Simulation summary

When unstrained YNbO4 (C2/c) is measured, the volume is 12.36 Å³/atom (diffraction). PET-MAD-S 1.6 (machine-learned potential) predicts that YNbO4 in P2/c (+2.4% biaxial strain in the (001) plane) has a volume of 13 Å³ per atom.